AlCo2Ni in P21/m
functional: vdW-DF
calculated band gap: 0.00 eV

CsTlOs4O12 in I-4m2
functional: DFT-PBEsol
calculated band gap: 0.00 eV

Al3As2Sb in P3m1
functional: HSE06@PBE
calculated band gap: 1.34 eV

orthorhombic MgSiN2 in Pna21
functional: HSE06+D3(BJ)
calculated band gap: 5.72 eV
experimental value: band gap = 5.6 eV (wurtzite-type superstructure, orthorhombic, powder, X-ray absorption and emission spectroscopy)

ZrS2 (zirconium disulfide) in Pca21
functional: hybrid DFT (HSE06)
calculated band gap: 1.76 eV
experimental value: ZrS2 (1T, P-3m1): band gap = 1.7 eV

Ta2O5 (tantalum pentoxide) in Pmmn, +2.4% (001) biaxial strain
functional: HSE06@PBE
calculated band gap: 3.94 eV
experimental value: unstrained Ta2O5 (phase not stated): band gap = 4.0 eV (approximate)

InGaPAs in Pmm2
functional: GW (G0W0 from PBEsol)
calculated band gap: 0.95 eV

ordered ScGa0.5Al0.5S3 in R3, +1% [0001] uniaxial strain
functional: WC
calculated band gap: 1.52 eV

ordered Hf0.25Zr0.75O2 in Pmm2
functional: HSE06@PBE
calculated band gap: 6.18 eV

ScInGaN3 in P3m1
functional: hybrid DFT (HSE06)
calculated band gap: 2.87 eV

CsCl-type rubidium chloride, uniaxial ε_[110] = +3.6%, ε_⊥ = 0
functional: RPBE
calculated band gap: 4.61 eV
experimental value: unstrained RbCl (NaCl type, Fm-3m): band gap = 8.2 eV

NbWReS6, ultrathin sheet, isotropic in-plane strain of +3.6%
functional: HSE06@PBE
calculated band gap: 1.12 eV

Sr2ZrRuO6 in P4/mmm, P4/mmm before relaxation
functional: PW91
calculated band gap: 0.00 eV

1T-PtS2 in P-3m1
functional: r2SCAN+rVV10
calculated band gap: 0.76 eV
experimental value: band gap = 0.7 eV (powder, quoted from Hulliger)

CsFe2SiAs in I4mm, spins alternating (100) planes
functional: DFT-PBEsol
calculated band gap: 0.00 eV

ordered W0.5Mo0.5Se2 in P-6m2
functional: GW (G0W0 from PBE)
calculated band gap: 1.32 eV
experimental value: W0.5Mo0.5Se2 (monolayer, P63/mmc): optical gap = 1.57 eV (monolayer, 300 K, photoluminescence)

Cu2O in Pn-3m
functional: GW (G0W0 from LDA)
calculated band gap: 1.30 eV
experimental value: band gap = 2.0 eV (bulk)

ordered AlP0.5As0.5 in R3m, +4.5% (0001) biaxial strain
functional: DFT (r2SCAN)
calculated band gap: 1.60 eV

GeSb2Te4, sheet, +2% uniaxial strain along a shortest lattice vector
functional: HSE06@PBE
calculated band gap: 1.04 eV

SnPt2S6, ultrathin sheet, keeping the SnPt2Se6 lattice
functional: DFT-PBE
calculated band gap: 1.53 eV

In2O2ClBr in Pmm2
functional: GW (G0W0 from PBE)
calculated band gap: 3.63 eV

Pb2ZnI6 in P3m1
functional: DFT-PBEsol
calculated band gap: 1.41 eV

corundum-type Mg4Ta2O9 in P-3c1, -2.4% biaxial strain in the (11-20) plane
functional: r2SCAN+rVV10
calculated band gap: 4.58 eV

HfNb3Si4 in Pm, +2.4% [100] uniaxial strain
functional: DFT (LDA)
calculated band gap: 0.00 eV